According to DFT-HSE06, K3BP2 in C2/c has a volume of 29 Å³/atom. Measurements on it find a volume of 29.20 Å³/atom (diffraction).
According to DFT-r2SCAN, Sc2Co in I4/mcm has a volume of 19 Å³/atom. In experiments on it, the volume is 19.04 Å³/atom (diffraction).
At the DFT-r2SCAN level, 3R-zirconium dichloride shows a volume of 23 Å³/atom. Experiment gives ZrCl2 (R3m) a volume of 21.33 Å³/atom (diffraction).
According to r2SCAN+rVV10, CsOsCl6 in F-43m has a volume of 32 Å³/atom.